Calculated properties

According to r2SCAN meta-GGA, CsBrF in #139 has an average volume per atom of 30.9 Å³/atom.
According to r2SCAN meta-GGA, FeB-type TiSi in Pnma (+0.5% biaxial strain in the (001) plane) has a bulk resistivity at room temperature of 21.4 uOhm cm. In experiments on unstrained TiSi (orthorhombic, Pnma), the resistivity is 63 μΩ cm.
At the r2SCAN meta-GGA level, Ga2AlP3 in #25 (remark: without LO-TO splitting) shows an ω_max(Γ) of 453 1/cm.
According to r2SCAN meta-GGA, Cs2NaTaTe2Se2 in #5 has an electron band mass of 0.86 m0.
At the PET-MAD-S 1.6 (machine-learned potential) level, half-Heusler HfPtGe in F-43m shows a heat of formation of -1.06 eV per atom.
At the DFT (PBEsol) level, ordered Sc0.5In0.5N in #12 (remark: without LO-TO splitting) shows an ω_max(Γ) of 583 1/cm.
At the HSE06 hybrid DFT level, Y6C2NO3 in #12 (at 6 GPa) shows a calculated E_gap of 0.00 eV.
According to DFT (PBEsol), Pb2O3 in #14 (remark: doubtful) has a one-third of the trace of the high-frequency dielectric tensor of 7.601 and a polarization-averaged long-wavelength refractive index of 2.757.
At the DFT (PBEsol) level, TmZn2 in #74 shows an a of 4.424 Å, a unit-cell edge length b of 7.022 Å, a cell parameter along the c axis of 7.369 Å, a theoretical density of 8.696 g/cc and a mean nearest-neighbour distance of 2.704 Å. In the lab, TmZn2 (Imma) shows a = 4.433, b = 6.949, c = 7.597 Å (diffraction, on the paper's own axes).
According to HSE06 hybrid DFT, CsH2N in #8 has an average volume per atom of 19.7 Å³/atom.
According to r2SCAN meta-GGA, ordered Cs0.5Rb0.5BrF in #107 (at 4 GPa) has a calculated E_gap of 2.75 eV.
At the rVV10 level, CdI2-type VI2 in #164 (+1.5% uniaxial strain along [1-100]) shows a minimum optical phonon frequency ω_min at the Γ point (imaginary modes negative) of 87.28 1/cm.